{"formula": "Ga1 Na1 Te2", "sg": "I4/mcm", "xc": "HSE06+D3", "calculated direct gap Eg^dir [eV]": 0.91, "mass density [g/cm³]": 5.51}
{"formula": "Ca1 F8 Pb2 Ra1", "sg": "I-4m2", "xc": "hybrid DFT (HSE06)", "calculated band gap Eg [eV]": 5.97}
{"formula": "vacancy-ordered double perovskite Rb2TeCl6", "sg": "Fm-3m", "xc": "DFT (r2SCAN)", "principal EFG component Vzz at Cl [10²¹ V/m²]": 15.67, "Cl quadrupolar asymmetry parameter ηQ": 0.00, "chlorine-35 nuclear quadrupole resonance (NQR) frequency [MHz]": 15.48, "³⁵Cl nuclear quadrupole coupling constant [MHz]": 30.96}
{"formula": "Bi1 S2 Tl1", "sg": "I4_1/amd", "xc": "r2SCAN+rVV10", "volume per atom [Å³/atom]": 26.0, "expt.": "Bi1 S2 Tl1 (R-3m): volume 26.59 Å³/atom (295 K, diffraction)"}
{"formula": "As3 Pb4", "sg": "R-3m", "xc": "anisotropic Eliashberg theory in PBEsol", "Tc (aniso. Eliashberg) [K]": 0.4}
{"formula": "NaMgPO4", "sg": "Pca21", "xc": "r2SCAN+rVV10", "remark": "without LO-TO splitting", "highest phonon wavenumber at q = 0 (without LO–TO splitting) [1/cm]": 1131}
{"formula": "Ag2 Br4 Sr1", "sg": "I422", "xc": "r2SCAN+rVV10", "wavenumber of the softest optical phonon [1/cm]": 40, "maximum vibrational wavenumber [1/cm]": 167}
{"formula": "Ga3 Mg14 Sr2", "sg": "R-3m", "xc": "DFT-PBEsol", "mass density [g/cm³]": 2.72, "total density of states (TDOS) at EF [per eV per atom]": 0.38}